Computed values

PET-OMAD-S+D3(BJ) (machine-learned potential) gives GeHfO4 in Cmmm, No. 65 a bulk modulus of 230 GPa. Measurements on GeHfO4 (I41/a) find a bulk modulus of 242 GPa (high-pressure angle-dispersive powder X-ray diffraction). PET-OMat-S (machine-learned potential) predicts that Co2MoTi3 in Fmm2, No. 42 has a bulk modulus of 166 GPa. GGA-PBEsol predicts that Al6ZnCa in P4/mmm, No. 123 has a bulk modulus of 64 GPa. SevenNet-0 (machine-learned potential) gives Nb2Ta2GeSi in P4mm, No. 99 (remark: doubtful: the cell is unstable against strain in DFT) a bulk modulus of 203 GPa. HSE gives CuNi2Ta in Pmmm, No. 47 a bulk modulus of 196 GPa. HSE gives Zn2MgLa in Amm2, No. 38 a bulk modulus of 44 GPa. SevenNet-l3i5 (machine-learned potential) gives Cu2YLaO4 in P-6m2, No. 187 ((2+2) SL) a bulk modulus of 107 GPa. GGA-PBEsol gives Al5P4Sb in Imm2, No. 44 a bulk modulus of 78 GPa. PET-OMAD-S+D3(BJ) (machine-learned potential) gives Zn5Hg2MgTe8 in P3m1, No. 156 a bulk modulus of 49 GPa. r²SCAN predicts that BaKSb in P6_3/mmc, No. 194 has a bulk modulus of 23 GPa. GGA-PBEsol predicts that YAgS2 in C2 has a bulk modulus of 76 GPa. GGA-PBEsol predicts that ZnAgMg2Ba in I4mm, No. 107 has a bulk modulus of 38 GPa. GGA-PBEsol gives Ga2Au2HfLa in P-6m2, No. 187 a bulk modulus of 108 GPa. PET-OMat-S (machine-learned potential) predicts that Cd4ZnSeTe4 in R3m has a bulk modulus of 37 GPa. MACE-MPA-0 (machine-learned potential) predicts that Cd2HgZnSe4 in Pmm2 has a bulk modulus of 43 GPa. GGA-PBEsol gives ScLuCS in R3m, No. 160 a bulk modulus of 124 GPa. SevenNet-0 (machine-learned potential) gives Pd3Ni3CuAu2In3 in P-1 (remark: doubtful: it relaxed to a cell whose proportions differ from the given one's by over 8%) a bulk modulus of 137 GPa. GGA-PBEsol gives Y3NO3 in R-3m, No. 166 a bulk modulus of 142 GPa. PET-OMAD-S (machine-learned potential) gives MoW2Nb2Ta in Cmmm, No. 65 a bulk modulus of 217 GPa. PBE0-1/3+SOC predicts that CaBa2Cl6 in P-62m, No. 189 has a bulk modulus of 39 GPa. PET-OMat-S (machine-learned potential) gives CoFe4Cr in F-43m, No. 216 a bulk modulus of 129 GPa. GGA-PBEsol gives IrNiGeSi in Pmn21 a bulk modulus of 190 GPa. rVV10 predicts that PoTe3Se8 in C2, No. 5 has a bulk modulus of 29 GPa. PET-MAD-S 1.6 (machine-learned potential) predicts that Pd2KP2 in I4/mmm, No. 139 has a bulk modulus of 31 GPa. GGA-PBEsol gives AuK5O2Te in P4/mmm, No. 123 a bulk modulus of 25 GPa. PET-MAD-S 1.6 (machine-learned potential) predicts that Ga2PtRu in P4/mmm, No. 123 has a bulk modulus of 200 GPa. GGA-PBEsol predicts that Pb2AlIn in P4/mmm, No. 123 has a bulk modulus of 46 GPa. GGA-PBEsol gives Mo6WCo in C2/m, No. 12 (remark: not the ground state) a bulk modulus of 271 GPa. GAM predicts that In3AlP3Bi in Cm, No. 8 has a bulk modulus of 47 GPa. r²SCAN predicts that Al9Ti2Y in P-3m1, No. 164 has a bulk modulus of 102 GPa. GGA-PBEsol gives CsCl-type CsI in Pm-3m a bulk modulus of 13 GPa. Experiment gives CsI (Pm-3m) a bulk modulus of 12.6 GPa (295 K, average of room-temperature measurements in Landolt-Börnstein). MACE-MPA-0 (machine-learned potential) predicts that SnGa4O8 in C2/m, No. 12 has a bulk modulus of 137 GPa.